Calculated properties

DFT (PBE) predicts that cubic CsPbF3 (space group Pm-3m) has a me* of 0.44 m_e.
DFT (PBE) predicts that B2Al3AsSb4 (space group Imm2) has a volumetric mass density of 4.577 g/cm3, a mean nearest-neighbor separation of 2.449 Å, a unit cell dimension a of 4.034 Å, a unit-cell parameter b of 4.037 Å, a unit-cell edge length c of 29.61 Å and an average distance from the B site to its 4 nearest neighbors of 2.362 Å.
r2SCAN+rVV10 predicts that Si3C2Ge (space group No. 156) has a V/N of 13.7 A^3/atom.
AM05 gives GeBi2Sb2Te7 (space group No. 156) a calculated lowest direct bandgap of 0.243 eV.
HSE06@PBE gives ZnMgO2 (space group No. 156) (+1.5% biaxial strain in the (0001) plane, other dimensions held) a calculated lowest direct bandgap of 3.365 eV. In the lab, ZnMgO2 (alloy, P63mc) shows a band gap of 4.5 eV (film).
DFT (PBEsol) gives Na2Mg2CS (space group P4mm) an enthalpy of formation of -0.22 eV per atom.
EAM (force field) predicts that iron palladium (space group No. 221) (remark: not the ground state) has a V/N of 13.1 A^3/atom.
DFT (PBEsol) predicts that Al2GaAs3 (space group No. 156) has a calculated bandgap energy of 1.07 eV.
revPBE gives ZrHf (space group No. 187) (+1% biaxial strain in the (0001) plane) a density of electronic states g(E) within roughly 0.2 eV on either side of the Fermi level of 0.897 states/eV per atom, a Fermi velocity averaged over the Fermi surface of 3.233 10⁵ m/s, a strain energy per atom of 2.400 meV/atom and a half-trace of the in-plane stress tensor (compression negative) of 1.759 GPa.
GFN1-xTB (tight binding) predicts that rock-salt TiN (space group Fm-3m) has a V/N of 9.2 A^3/atom. As measured, TiN (Fm-3m) has a volume of 9.51 Å³/atom (diffraction).
r2SCAN meta-GGA predicts that 4H-silicon carbide has a directional harmonic mean hole mass ⟨1/mh*⟩⁻¹ of 0.580 m_e. In the lab, it shows a hole mass of 1 m_e (4H, density-of-states).
PBE+D3(BJ) gives monoclinic indium monoselenide (+0.75% biaxial strain in the (010) plane) (remark: without LO-TO splitting) a highest phonon wavenumber at q = 0 (without LO–TO splitting) of 208 1/cm. As measured, unstrained InSe (γ (3R), R3m) has a highest zone-centre phonon of 225 cm⁻¹ (single crystal, A1 nonpolar mode, Raman scattering).
rVV10 gives Ge2Sc2Te5 (space group No. 164) (-1.2% biaxial strain in the (0001) plane) a V/N of 29.3 A^3/atom.
revPBE+D3(BJ) gives germanium dioxide (space group No. 46) a V/N of 18.8 A^3/atom. In experiments on GeO2 (P42/mnm), the volume is 9.26 Å³/atom (diffraction).
DFT (PBE) predicts that SnSi7 (space group No. 215) (remark: doubtful: the gap is so narrow that the bands may be inverted) has a directional harmonic mean hole mass ⟨1/mh*⟩⁻¹ of 0.208 m_e.
DFT (PBE) gives In2ZnSiO6 (space group No. 148) a me* of 0.21 m_e.
DFT (PBE) predicts that K4CrPtF12 (space group R-3m) has a V/N of 16.9 A^3/atom.
optB88-vdW predicts that GaInSeTe (space group No. 164) has an enthalpy of formation of -0.40 eV per atom.
MACE-MPA-0 (machine-learned potential) gives MnAgK2F6 (space group No. 225) a V/N of 16.5 A^3/atom.
DFT-LDA gives Ge3Si5 (space group Cm) a wavenumber of the lowest-lying optical phonon at the Brillouin zone centre (negative if imaginary) of 75.76 1/cm.
rSCAN gives SiGe (space group No. 194) an enthalpy of formation of 0.47 eV per atom.
PET-OMat-S (machine-learned potential) gives Ag3Ca3PAs2 (space group No. 174) an enthalpy of formation of -0.77 eV per atom.
r2SCAN+rVV10 gives AlGa3N4 (space group No. 156) (+1% biaxial strain in the (10-10) plane) a V/N of 11.2 A^3/atom.
DFT (PBEsol) predicts that TiSiO4 (space group Cmmm) (+1.5% biaxial strain in the (001) plane, other dimensions held) has a wavenumber of the lowest-lying optical phonon at the Brillouin zone centre (negative if imaginary) of -55.72 1/cm.